[PBEsol] In3Te2 [R-3m, #166], at 1 GPa: volume per atom = 29.0 Å³/atom
[r2SCAN+rVV10] In2Te2S3 [C2/m, #12]: volume per atom = 28.2 Å³/atom
[SOGGA11] Ni3Zn3Ga2 [Pmmm, #47]: volume per atom = 13.8 Å³/atom
[rev-vdW-DF2] WTa2S4Se2 [P3m1, #156]: volume per atom = 20.3 Å³/atom
[r2SCAN+D3(BJ)-ATM] C6H12N2O8 [P-1, #2], at 2 GPa: volume per atom = 7.8 Å³/atom [measured: C6H12N2O8 (P-1) at ambient pressure: volume = 8.99 Å³/atom (120 K, diffraction)]
[HSE06] HgPbF6 [R-3, #148] (remark: doubtful: it relaxed to a cell whose proportions differ from the given one's by over 8%): volume per atom = 18.3 Å³/atom
[rVV10] C12H24N2S2 [P-1, #2]: volume per atom = 8.7 Å³/atom
[PBEsol] SrP3 [C2/m, #12]: volume per atom = 21.2 Å³/atom
[MACE-MPA-0 (machine-learned potential)] BaGa2SnO6 [P4/mmm, #123]: volume per atom = 12.2 Å³/atom
[PET-OMat-S (machine-learned potential)] Y4N3 [R-3m], at 16 GPa: volume per atom = 15.5 Å³/atom
[optB88-vdW] CaPdAl2Ge [I4mm]: volume per atom = 19.5 Å³/atom
[SCAN+rVV10] Te3As4 [R-3m], +2.4% biaxial strain in the (0001) plane: volume per atom = 25.4 Å³/atom
[PET-MAD-S 1.6+D3(BJ) (machine-learned potential)] InAl3P2SbAs [Cm], +2% biaxial strain in the (100) plane: volume per atom = 24.7 Å³/atom
[HSE06] NiPdAuZn3 [I4/mmm], -1.5% biaxial strain in the (110) plane: volume per atom = 13.8 Å³/atom
[PBEsol] La2Pd6In [P-3m1, #164]: volume per atom = 19.5 Å³/atom
[OFR2] Mo4C3 [R-3m]: volume per atom = 11.4 Å³/atom
[PBEsol] Sr2Zn4Ga3Sn [P-4m2, #115], (110)-plane biaxial strain: -2.4%: volume per atom = 20.2 Å³/atom
[rigid-ion Morse (force field)] CaSn2O5 [C2/c]: volume per atom = 14.2 Å³/atom
[SG4] CaZrSiGeO7 [P1, #1], (001)-plane biaxial strain: -2.4%: volume per atom = 12.6 Å³/atom
[SOGGA11] PtRu2NiGe4 [Pm, #6]: volume per atom = 15.4 Å³/atom
[MACE-MPA-0 (machine-learned potential)] Rb2CuNiCl6 [P-3m1, #164], (0001)-plane biaxial strain: +1%: volume per atom = 26.7 Å³/atom
[PBEsol] europium oxide fluoride [R-3m, #166]: volume per atom = 13.8 Å³/atom
[r2SCAN] ZnCd3Ta2Pd18 [I4mm, #107]: volume per atom = 15.5 Å³/atom
[r2SCAN] Rb2MnBr4 [Fmmm, #69], +1% [001] uniaxial strain: volume per atom = 34.7 Å³/atom
[r2SCAN] CaSrSTe [R3m, #160]: volume per atom = 29.9 Å³/atom
[r2SCAN] CsAu2P [I41/amd, #141]: volume per atom = 36.2 Å³/atom
[HSE06] Mg8Ag6AlGa [I4/mmm, #139]: volume per atom = 18.6 Å³/atom
[PET-OMat-S (machine-learned potential)] K2NiF4-type dicalcium germanate, (001)-plane biaxial strain: +1.5%: volume per atom = 12.3 Å³/atom [measured: unstrained Ca2GeO4 (Pnma): volume = 14.46 Å³/atom (295 K, diffraction)]
[EAM (force field)] Fe4Pt4Ni [I4/mmm, #139], at 16 GPa: volume per atom = 11.6 Å³/atom
[PBEsol] Fe2PtNi5 [Cmmm, #65], (001)-plane biaxial strain: +1%: volume per atom = 11.4 Å³/atom
[SCAN] bcc aluminium: volume per atom = 16.7 Å³/atom [measured: Al (Fm-3m): volume = 16.41 Å³/atom (diffraction)]
[r2SCAN] CuAl6 [I4/mmm, #139], (001)-plane biaxial strain: -1.5%: volume per atom = 14.9 Å³/atom